Computed values

Mn2Fe2HfZrSi4 [C222], +1.8% shear strain between [010] and [001] by PBEsol → magnetic moment per atom 0.6 Bohr magnetons per atom
tetrataenite (NiFe), [001], [100] shear strain component = +2.4% by r2SCAN → magnetic moment per atom 1.8 Bohr magnetons per atom; vs lab value: unstrained NiFe (alloy, Fm-3m): saturation moment per atom = 1.64 μB (magnetic induction)
intermetallic NiIr2 [P-3m1], same cell size and shape as RuIr2 by optB88-vdW → magnetic moment per atom 0.2 Bohr magnetons per atom
BaCrF6 [R-3m], +0.5% biaxial strain in the (0001) plane by MVS → magnetic moment per atom 0.2 Bohr magnetons per atom
TiAlGe [P-62m], on the lattice of ScAlGe by rSCAN → magnetic moment per atom 0.2 Bohr magnetons per atom
eta-manganese(II) nitride [I4/mmm], -1.5% biaxial strain parallel to (001) by r²SCAN+rVV10 → magnetic moment per atom 0.0 Bohr magnetons per atom
Ti2CoIr2CuGa2 [P-4m2] by r2SCAN → magnetic moment per atom 0.2 Bohr magnetons per atom
VClBr3 [Pmn2_1], pressurized to 1 GPa by HSE06+D3(BJ) → magnetic moment per atom 0.2 Bohr magnetons per atom